DFT results

When the (10-10) surface of trigonal Sn3SeTe2 (space group P-3m1, no. 164) (15.1 Å thick) is calculated with PBEsol, the E_vac − E_VBM is 4.28 eV.
We ran PBE+D3(BJ) on a sheet of 1T-tin disulfide (3L) and found that its cleaving energy is 0.34 J/m2.
In experiments on bulk HfS2 (P-3m1), the band gap is 1.9 eV. We ran HSE06 on a sheet of CdI2-type hafnium disulfide (5L) and found that its theoretical VBM–CBM gap is 1.79 eV.
We ran PBE on a sheet of W2Te3S (remark: doubtful: it includes the strain energy of another functional's geometry) and found that its ΔEf is -0.21 eV atom⁻¹.
When a sheet of SnHfS2Se2 is calculated with PBE (remark: doubtful), the electron work function is 5.99 eV.
We ran MACE-MPA-0+D3(BJ) (machine-learned potential) on a neutral scandium-on-yttrium antisite defect (Sc_Y) in orthorhombic Sc2YN3 (space group Pmmm, no. 47) (24-atom supercell, referenced to the pure elements) and found that its E_form is -0.72 eV.
When a sheet of monoclinic Sn2TiSSe5 (space group Cm, no. 8) (2L) is calculated with PBE+D3(BJ) (remark: doubtful), the electron work function is 5.61 eV.
When the (101) surface of tetragonal cupric oxide (space group P42/mmc, no. 131) (5.0 Å thick) is calculated with vdW-DF2, the theoretical VBM–CBM gap is 0.00 eV.
We ran PBE on a neutral carbon self-interstitial (C_i) in rhombohedral GeSiC2 (space group R3m, no. 160) (calculated in a cell of 28 atoms) and found that its M_tot per cell is 2 μB and its maximum spin magnetic moment on a single atom is 0.240 μB.
We ran PBEsol on the (100) surface of tetragonal HfSiS (space group P4/nmm, no. 129) (3.5 Å thick) and found that its E_surf is 1.23 J/m2.
When 2H-MoS2 (space group P63/mmc) is calculated with HSE06, the theoretical widest band gap in the vicinity of the Fermi level is 1.413 eV and the theoretical energy separation between the highest filled and lowest empty states is 1.413 eV.
When the (100) surface of orthorhombic BiInNi2 (space group Pmn21, no. 31) (6.0 Å thick) is calculated with PET-OMat-S (machine-learned potential), the E_surf is 0.89 J/m2.
As measured, bulk ZnS (zincblende, F-43m) has a band gap of 3.68 eV (300 K). When the (001) surface of tetragonal zinc sulfide (space group P42/mnm, no. 136) (15.2 Å thick) is calculated with HSE06@PBE, the theoretical minimum vertical band gap is 3.534 eV.
When the (100) surface of orthorhombic CdLaCsN2 (space group Cmc21, no. 36) (3.7 Å thick) is calculated with PBEsol, the E_vac − E_VBM is 2.04 eV.
We ran PET-MAD-S 1.6 (machine-learned potential) on the (100) surface of tetragonal TiLaKO4 (space group P4/nmm, no. 129) (3.8 Å thick) and found that its E_surf is 0.78 J/m2.
When the (11-20) surface of Cu2GaAl2 (space group P3m1) (8.2 Å film) is calculated with rev-vdW-DF2 (remark: doubtful), the near-Fermi-level density of states (DOS, window half-width ≈ 0.2 eV) is 0.266 states/eV per atom.
We ran PBE on the (001) surface of Mg3Ru2 (space group P4132) (5.2 Å film) and found that its electron work function is 3.90 eV.
When Pd2Si (P-62m) is measured, a = 6.49, c = 3.45 Å (C22 type) and the density is 9.59 g/cm³. We ran PBE on hexagonal palladium silicide and found that its lattice parameter a is 6.535 Å, its c-axis lattice parameter is 3.516 Å, its theoretical density is 9.229 g/cc, its average nearest-neighbor distance ⟨dNN⟩ is 2.485 Å and its Si–neighbour distance averaged over the 9 closest atoms is 2.562 Å.
We ran MACE-MPA-0 (machine-learned potential) on tetragonal Ni2CaSi2 (space group I4/mmm, no. 139) and found that its volume is 15.5 A^3/atom.
We ran optB86b-vdW on a sheet of 2H-tungsten ditelluride (space group P63/mmc, no. 194) (3L) and found that its CBM depth below vacuum is 3.87 eV.
We ran LDA on the (11-20) surface of ScYAlN3 (space group P3m1) (6.3 Å film) and found that its CBM depth below vacuum is 2.34 eV.
When the (11-20) surface of rhombohedral PdRuSi4 (space group R-3m, no. 166) (8.1 Å thick) is calculated with PBE, the near-Fermi-level density of states (DOS, window half-width ≈ 0.2 eV) is 0.425 states/eV per atom.
When Nb2Se3 (P21/m) is measured, the volume is 20.02 Å³/atom (diffraction). We ran r2SCAN+D3(BJ)-ATM on monoclinic Nb2Se3 (space group P21/m, no. 11) and found that its volume is 20.3 A^3/atom.
We ran HSE06 on Li2TaNbO6 (space group R3) and found that its theoretical VBM–CBM gap is 5.01 eV.
We ran PET-OMAD-S (machine-learned potential) on Hf4C3N (space group Pm-3m) and found that its bulk modulus K is 240 GPa.
We ran HSE06@PBE on the (10-10) surface of hexagonal barium chloride (6.9 Å thick) and found that its E_vac − E_VBM is 8.54 eV.
We ran r2SCAN on tin incorporated on the arsenic sublattice (Sn_As) (next to 3 B and 1 Ga) in trigonal GaInBAs3 (space group P3m1, no. 156) (on 1 of 12 sublattice sites) and found that its near-Fermi-level density of states (DOS, window half-width ≈ 0.4 eV) is 0.108 states/eV per atom.
We ran rev-vdW-DF2 on monoclinic PtZrS2Se2 (space group Pm, no. 6) and found that its lowest optical phonon frequency at Γ (imaginary shown as negative) is 77.35 1/cm.
We ran PBE on the (100) surface of tetragonal CuLaSbO (space group P4/nmm, no. 129) (8.2 Å thick) and found that its near-Fermi-level density of states (DOS, window half-width ≈ 0.2 eV) is 0.382 states/eV per atom.
When tin incorporated on the antimony sublattice (Sn_Sb) (3-fold site) in a sheet of antimony trisulfide (on 1 of 12 sublattice sites) is calculated with HSE06, the theoretical widest band gap in the vicinity of the Fermi level is 0.851 eV, the theoretical energy separation between the highest filled and lowest empty states is 0.646 eV and the maximum spin magnetic moment on a single atom is 0.259 μB.
We ran r2SCAN on a neutral silicon vacancy (V_Si) in monoclinic Ge2SiN4 (space group Cc, no. 9) (calculated in a cell of 28 atoms) and found that its avg. 1NN radial relaxation around the defect (+ outward, − inward) is 0.147 Å and its largest atomic shift in the host crystal is 0.230 Å.
When monoclinic AuRbI3 (space group C2/m, no. 12) is calculated with PBEsol, the ΔEf is -0.85 eV atom⁻¹.